Computed values

BaPuAu2Sn2 (No. 164) by DFT-r2SCAN => V/N 27.7 Å3/atom
C12H23PSe (No. 2) by r2SCAN+rVV10 => V/N 8.2 Å3/atom
Nb13Pt3 (No. 38) by DFT-r2SCAN => V/N 17.4 Å3/atom
Zr2CuIn (No. 123) by DFT-r2SCAN => V/N 19.5 Å3/atom
Al2CrO5 (No. 15) by r2SCAN+U => V/N 9.1 Å3/atom
C12H12Ag2N8Zn (No. 114) by r2SCAN+rVV10 => V/N 10.8 Å3/atom
Au14ZnGa (Cmmm) by DFT-r2SCAN => V/N 17.2 Å3/atom
niobium oxide trifluoride (No. 71) by r2SCAN+rVV10 => V/N 12.6 Å3/atom
Ag5Al (No. 10) by DFT-r2SCAN => V/N 16.9 Å3/atom
Ra2BiTaO6 (No. 148) by DFT-r2SCAN => V/N 16.3 Å3/atom
Ti6Sn2Sb (No. 189) by DFT-r2SCAN => V/N 19.0 Å3/atom
CoMnO3 (C2/m) by r2SCAN+U => V/N 10.0 Å3/atom
Cs6SrCl8 (No. 148) by r2SCAN+rVV10 => V/N 37.9 Å3/atom
Sr5Ge3 (I4/mcm) by DFT-r2SCAN => V/N 32.9 Å3/atom [experiment: volume = 32.61 Å³/atom (298 K, diffraction)]
LaCo4Ge2 (No. 136) by DFT-r2SCAN => V/N 15.4 Å3/atom
ZnIn8 (I4/mmm) by DFT-r2SCAN => V/N 24.9 Å3/atom
LiLa2PdO6 (No. 14) by DFT-r2SCAN => V/N 12.2 Å3/atom
Cd2MnNbO6 (No. 12) by r2SCAN+U => V/N 11.7 Å3/atom
La2PtAuZn4 (Amm2) by DFT-r2SCAN => V/N 20.1 Å3/atom
Mn2P4O13 (No. 20) by r2SCAN+U => V/N 11.8 Å3/atom
Pd4Cu2Zn3 (No. 164) by DFT-r2SCAN => V/N 13.6 Å3/atom
Tb2Rh3Sn5 (No. 36) by DFT-r2SCAN => V/N 21.0 Å3/atom
Rh4GaSb (No. 63) by DFT-r2SCAN => V/N 14.8 Å3/atom
TbDyAg2O4 (No. 164) by DFT-r2SCAN => V/N 16.6 Å3/atom